How well do first-principles methods describe Gd(C2H3O2)2(HCO2)·2H2O (P21/m)?

### Volume
| source | value | notes |
|---|---|---|
| r2SCAN+rVV10 | 9.34 Å³/atom | calculated |
| measured | 9.88 Å³/atom | 100 K, diffraction |